Simulation summary

| Compound | Space group | Case | Method | Remark | Result | measured |
|---|---|---|---|---|---|---|
| Sr₂Ca₂Cd₂P₂BiSb | Cm | - | DFT (PBEsol) | without LO-TO splitting | highest Γ-point phonon frequency 261 1/cm | - |
| WCu | Pmmn | - | rSCAN | - | average DOS within approximately ±0.2 eV of the Fermi level 0.412 states/eV per atom; Fermi-surface average of vF 5.431 10⁵ m/s | - |
| WPt₃ | I4/mmm | - | EAM (force field) | - | mean atomic volume 15.9 Å³ per atom | - |
| Ti₂Ag | I4/mmm | [100] axis strained uniaxially by +2% | HSE06 hybrid DFT | - | calculated energy gap 0.00 eV | - |
| Zr₃Sb₂ | R-3m | - | HSE06 hybrid DFT | - | formation energy from the elements -0.58 eV/atom | - |
| BaSrBiAsO₆ | R3 | - | LC-ωPBE | without LO-TO splitting | highest Γ-point phonon frequency 781 1/cm | - |
| MgGeO₃ | P2₁/m | (001) biaxial strain, ε = +1.2% | HSE06+D3 | - | calculated energy gap 5.12 eV | unstrained MgGeO3 (Pbca): optical gap 5.68 eV (polycrystal, 295 K, diffuse reflectance) |
| NaSbOCl₄ | C2/m | - | SevenNet-0+D3(BJ) (machine-learned potential) | - | formation energy from the elements -1.23 eV/atom | - |
| Hf₂V₃Co | R-3m | - | SevenNet-0 (machine-learned potential) | - | bulk elastic modulus 162 GPa | - |
| Hf₂V₃Rh | R-3m | - | DFT (PBEsol) | - | calculated energy gap 0.00 eV | - |
| Sc₃Ni₂Zn | P4/mmm | - | HSE06 hybrid DFT | - | bulk elastic modulus 97 GPa | - |
| K₂HfCl₂I₄ | C2/m | - | r2SCAN meta-GGA | - | mean atomic volume 37.7 Å³ per atom | - |